{"compound": "WZnAl2", "space_group": "Fmmm", "method": "vdW-DF3-opt2", "mean atomic volume [Å3/atom]": 15}
{"compound": "MgAgCl3", "space_group": "R-3", "system": "+3% isotropic strain within the (0001) plane", "method": "HSE06 hybrid DFT", "theoretical band gap [eV]": 4.7}
{"compound": "Ca4N2ClI", "space_group": "P-6m2", "method": "r2SCAN meta-GGA", "remark": "without LO-TO splitting", "top zone-centre optical mode [1/cm]": 493}
{"compound": "LiCuIn2Te2Se2", "space_group": "Fmm2", "method": "HSE06 hybrid DFT", "formation energy from the elements [eV/atom]": -0.7}
{"compound": "CsNaS", "space_group": "R-3m", "method": "vdW-DF", "theoretical direct band gap [eV]": 1.960}
{"compound": "Sr3PBr3", "space_group": "Pm-3m", "method": "DFT-LDA", "softest optical mode frequency at q = 0 (negative if unstable) [1/cm]": -30.09}
{"compound": "MgCuPdAu", "space_group": "Pmmm", "method": "PET-OMAD-S (machine-learned potential)", "softest optical mode frequency at q = 0 (negative if unstable) [1/cm]": 116.2}
{"compound": "BN", "space_group": "Fmm2", "system": "at 1 GPa", "experimental value": "BN (hexagonal, P63/mmc) at ambient pressure: band gap = 6.4 eV (approximate)", "method": "evGW0@r2SCAN", "theoretical band gap [eV]": 5.0}
{"compound": "FeNi3B2", "space_group": "Fmm2", "method": "r2SCAN meta-GGA", "remark": "not the ground state", "mean atomic volume [Å3/atom]": 9}
{"compound": "PdPtB2", "space_group": "I-4m2", "system": "external pressure of 4.5 GPa", "method": "DFT-LDA", "mean atomic volume [Å3/atom]": 13}
{"compound": "Ge3Si7", "space_group": "Imm2", "system": "+1% strain along [010], no Poisson relaxation", "experimental value": "Ge3Si7 (alloy, Fd-3m): highest zone-centre phonon = 499 cm⁻¹ (film, Raman)", "method": "DFT (PBEsol)", "remark": "without LO-TO splitting", "top zone-centre optical mode [1/cm]": 489}
{"compound": "La4In4SeS", "space_group": "C2/m", "method": "LDA (VWN)", "density of states N(E) averaged over approximately E_F ± 0.2 eV [states/eV per atom]": 0.341}